Calculated properties

HSE predicts that AlS (C2/m) has a calculated minimum direct band gap of 3.40 eV and a calculated band gap including spin-orbit coupling of 2.53 eV.
r2SCAN+U predicts that FeSn(BO3)2 (P-1) has a net spin moment of 0.00 μB per atom.
r2SCAN shifted to the HSE06 gap predicts that monoclinic Sr2P7Br (P2_1/m) has a calculated absorption onset relative to the band gap of 0.46 eV, a threshold energy for direct absorption of 10 per micrometer of 2.89 eV, a direct-transition absorption coefficient α(589 nm) of 0.00 per μm and a theoretical maximum power conversion efficiency of a 0.5 μm thick solar cell from direct absorption of 8.4 %.
r²SCAN gives hexagonal Sc3Ru3Ge2P (P-62m) a volume per atom of 15.7 A^3/atom.
r2SCAN+rVV10 predicts that orthorhombic K2LiAsS4 (Fddd) has a formation energy of -0.96 eV per atom.
r²SCAN gives tetragonal BaMg4Si3 (P4/mmm) a solar absorptivity of the opaque material of 55 %, a visible light transmittance of a 10 nm film of 19 %, a hyperbolic window width of 0.00 eV and a mean imaginary part of the interband dielectric function from 800 to 2500 nm of 4.1.
r²SCAN predicts that LaErS3 (P21/m) (remark: 4f levels left out) has a dE_g/dP of -38.0 meV/GPa, a calculated V(dE_g/dV) of 3.02 eV, a calculated hydrostatic deformation potential of the lowest direct gap (dE/d ln V) of 3.02 eV and a bulk modulus B of 79.5 GPa.
r²SCAN predicts that tetragonal CaLaMg2 (P4/mmm) has a main component Vzz of the EFG tensor at Ca of -0.40 ×10²¹ V/m², a quadrupole asymmetry parameter for calcium of 0.00, a magnitude of e²qQ/h at the Ca site of 0.396 MHz, a maximum calcium nuclear quadrupole resonance (NQR) frequency of 0.085 MHz, a main component Vzz of the EFG tensor at La of 2.65 ×10²¹ V/m² and a quadrupole asymmetry parameter for lanthanum of 0.00.
r²SCAN gives monoclinic La3Pt4Zn7 (C2/m) a Fermi-level density of states of 0.51 per eV per atom.
r²SCAN gives Ru3Rh5 (Pmm2) a G-modulus of 133 GPa, an elastic modulus (E) of 348 GPa, a lateral contraction ratio ν of 0.31, a ρ of 12.4 g/cm³, a bulk modulus B of 301 GPa and an A^U of 0.34.
r²SCAN gives DyMg3 (Fm-3m) a volume per atom of 24.2 A^3/atom. As measured, it has a volume of 23.99 Å³/atom (diffraction).
r²SCAN gives trigonal AcHfIrO6 (P312) an effective mass of electrons in the (001) plane of 8.0 mₑ.
r²SCAN gives tetragonal La2NiPdC (P4/mmm) a real part ε1 of the complex permittivity for 633 nm light of 2.8 and an imaginary part of the relative permittivity at 633 nm of 19.
r²SCAN gives monoclinic Hf4NiAuP2 (Pm) an average Bader charge of Hf of 1.57 e, an average Bader charge of Ni of -1.41 e, an average Bader charge of Au of -1.71 e and an average Bader charge of P of -1.59 e.
r²SCAN gives tetragonal Ti3MnPt12 (P4/mmm) a titanium 3d occupation number per atom of 2.7, a titanium 3d band centre (filled states only, Fermi level at zero) of -3.17 eV, a manganese 3d occupation number per atom of 5.4, a manganese 3d band centre (filled states only, Fermi level at zero) of -2.87 eV, a platinum 5d occupation number per atom of 8.9 and a platinum 5d band centre (filled states only, Fermi level at zero) of -3.79 eV.
r²SCAN predicts that orthorhombic NbFeSi2 (Pbam) has a volume per atom of 13.1 A^3/atom.
r2SCAN+rVV10 gives orthorhombic MgBi2 (Cmcm) an electronic density of states N(EF) with SO coupling of 0.60 per eV per atom.
r²SCAN gives monoclinic Na2Si3O7 (P2_1/c) an energy above the convex hull of 18 meV/atom, a cohesive energy Ec of 5.79 eV per atom and a ρ of 2.49 g/cm³.
r²SCAN predicts that cubic Mn2FeRu (F-43m) has a manganese 3d occupation number per atom of 5.6, a manganese 3d band centre (filled states only, Fermi level at zero) of -3.06 eV, an iron 3d occupation number per atom of 6.6, an iron 3d band centre (filled states only, Fermi level at zero) of -3.19 eV, a ruthenium 4d occupation number per atom of 7.6 and a ruthenium 4d band centre (filled states only, Fermi level at zero) of -2.71 eV.
r2SCAN+U gives CuMn(SeO4)2 (C2/m) an energy offset ΔE to the next same-spin valence band of 0.30 eV.
HSE gives orthorhombic MgV2O5 (Cmcm) a calculated electronic band gap of 3.83 eV.
HSE predicts that orthorhombic Cu5ScS4 (Immm) has a calculated minimum direct band gap of 1.50 eV and a calculated band gap including spin-orbit coupling of 1.50 eV.
r2SCAN+rVV10 predicts that orthorhombic CsTlAgCl4 (Cmcm) has a formation energy of -1.30 eV per atom.
r2SCAN+rVV10 predicts that tetragonal CsMnP (P4/nmm) has a main component Vzz of the EFG tensor at Cs of 0.83 ×10²¹ V/m², a quadrupole asymmetry parameter for cesium of 0.00, a magnitude of e²qQ/h at the Cs site of 0.069 MHz, a maximum cesium nuclear quadrupole resonance (NQR) frequency of 0.015 MHz, a main component Vzz of the EFG tensor at Mn of 3.10 ×10²¹ V/m² and a quadrupole asymmetry parameter for manganese of 0.00.